DFT results

compound  space group  system  functional  remark  result  experiment
TiMoN2  P3m1  O substituting for N (site 2 of 4), 25% O  DFT-PBE  -  maximum atom-resolved spin moment 0.000 μ_B  -
Sc2CSe  R-3m  (11-20) surface, 3.5 Å film  CHGNet 0.3.0 (machine-learned potential)  -  γ_surf 1.13 J/m²  -
Janus PtSSe  P3m1, No. 156  -  PBE+D3(BJ)  doubtful  electronic density of states near the Fermi level (within about 0.4 eV) 0.198 states/eV per atom  -
In2O3  Pbcn, No. 60  -  DFT-PBEsol  -  cell length a 7.957 angstrom; b lattice parameter 5.509 angstrom; unit-cell edge length c 5.596 angstrom; ρ 7.519 g/cm3; average nearest-neighbour interatomic distance 2.138 angstrom; shortest nearest-neighbor distance 2.132 angstrom  a = 7.929, b = 5.482, c = 5.59 Å (powder, on the paper's own axes); In2O3 (bcc, Ia-3): density = 7.18 g/cm³
alpha-LiBO2  -  neutral O vacancy (4-fold site), relative to the pure elements, supercell of 32 atoms  DFT-PBEsol  -  formation energy E_f 6.59 eV  -
theta-Al2O3  C2/m  neutral F interstitial, 30-atom cell, Al-rich  revPBE  doubtful: it includes the strain energy of another functional's geometry  formation energy E_f 1.11 eV  -
BaSrTi2O6  Fm-3m, No. 225  -  DFT-PBEsol  -  E_form -3.24 eV atom⁻¹  -
orthorhombic PdS2  Pbca, No. 61  -  DFT-r2SCAN  doubtful: it includes the strain energy of another functional's geometry  E_form -0.36 eV atom⁻¹  formation enthalpy = -19 kcal/mol
HfZr2TiO8  I-4  -  r2SCANh  -  computed largest Eg near the Fermi energy 4.784 eV; computed occupied-unoccupied gap 4.784 eV  -
GeSi4C(11-20)  P3m1, No. 156  7.3 Å slab  DFT-PBEsol  -  electronic density of states near the Fermi level (within about 0.2 eV) 0.213 states/eV per atom  -
In2AsSb  P3m1  (11-20) surface, 4.5 Å film  DFT-PBE  -  ionization potential (IP) 5.12 eV  -
MoGaSi(0001)  P3_212, No. 153  11.0 Å slab  RPBE  -  work function φ 3.99 eV  -